Calculated properties

Formula & Space group & Theory & Remark & Result & lab value \\
\hline
LuZnPS & #186 & HSE & - & calculated E_g^dir 3.17 eV & - \\
Cs₂NaScAs₂ & #72 & GGA-PBE & - & calculated E_g^dir 1.41 eV & - \\
Rb₄BiSbCl₁₂ & #166 & HSE & - & calculated E_g^dir 1.22 eV & - \\
HgAl₂Te₄ & #82 & HSE & - & calculated E_g^dir 1.96 eV & - \\
NaAgIn2Te4 & I-42m & r²SCAN+rVV10 & - & calculated E_g^dir 0.67 eV & - \\
Al₂HfSe₄ & #156 & HSE & - & calculated E_g^dir 2.01 eV & - \\
Cs4Mn2F11 & I4mm & r²SCAN+U & - & calculated E_g^dir 1.49 eV & - \\
RbMoRe₂As₃ & #6 & HSE & - & calculated E_g^dir 0.72 eV & - \\
AlCrVO₇ & #1 & r²SCAN+U & - & calculated E_g^dir 2.22 eV & - \\
Pt₂SeI₂ & #119 & r²SCAN+rVV10 & - & calculated E_g^dir 1.03 eV & - \\
GdAlWO₆ & #163 & HSE & - & calculated E_g^dir 4.70 eV; density 7.13 g/cm³ & - \\
TlBaI₃ & #62 & HSE & - & calculated E_g^dir 3.60 eV & - \\
CdGa₄Sb₄Te & #44 & HSE & - & calculated E_g^dir 0.86 eV & CdGa4Sb4Te (alloy, F-43m): band gap 0.8 eV (300 K, handbook value) \\
NdSBr & #14 & HSE & 4f levels left out & calculated E_g^dir 3.55 eV & - \\
LaCdS₂I & #166 & r²SCAN+rVV10 & - & calculated E_g^dir 0.92 eV & - \\
Yb₂InBr₅ & #140 & HSE & - & calculated E_g^dir 2.57 eV & - \\
Cs₂Rh₃Nb₃Te₁₂ & #1 & r²SCAN+rVV10 & - & calculated E_g^dir 0.63 eV & - \\
CsAuBrCl₂ & #139 & HSE & - & calculated E_g^dir 1.14 eV; bandgap calculated with spin–orbit coupling (SOC) 1.08 eV & - \\
BaCaSn & #129 & HSE & - & calculated E_g^dir 0.65 eV & - \\
Ag2PtCl6 & P-31m & HSE & - & calculated E_g^dir 2.19 eV & - \\
Li₂MnCl₅ & #12 & r²SCAN+U+rVV10 & - & calculated E_g^dir 1.27 eV & - \\
PbBiInTe₄ & #156 & r²SCAN+rVV10 & - & calculated E_g^dir 1.18 eV & - \\
CsZn₂InF₆ & #225 & HSE & - & calculated E_g^dir 4.96 eV & - \\
K₃LiIrO₄ & #12 & r²SCAN & - & calculated E_g^dir 1.02 eV & - \\
chalcopyrite LiInSe2 & I-42d & HSEsol & - & calculated E_g^dir 2.56 eV; density 4.55 g/cm³; signed distance to the hull of all other phases (positive above) -68 meV/atom & LiInSe2 (Pna21): band gap 2.85 eV; LiInSe2 (orthorhombic, Pna21): density 4.47 g/cm³ \\
In₂HfCl₆ & #225 & HSE & - & calculated E_g^dir 4.27 eV & - \\
Rb3(OH)3·2H2O & Cm & HSE & - & calculated E_g^dir 4.94 eV & - \\
Sr₃BrClF₄ & #65 & GGA-PBE & - & calculated E_g^dir 5.23 eV & - \\
NaAcS2 & R-3m & HSE & - & calculated E_g^dir 4.04 eV; bandgap calculated with spin–orbit coupling (SOC) 3.68 eV; density 4.76 g/cm³; signed distance to the hull of all other phases (positive above) 7 meV/atom & - \\
ScCrN₂ & #166 & r²SCAN & - & calculated E_g^dir 1.65 eV & - \\
RbF₂ & #139 & HSE & - & calculated E_g^dir 4.04 eV; density 3.04 g/cm³; signed distance to the hull of all other phases (positive above) 56 meV/atom & - \\
RbEuGdF₆ & #174 & GGA-PBE & - & calculated E_g^dir 0.08 eV & - \\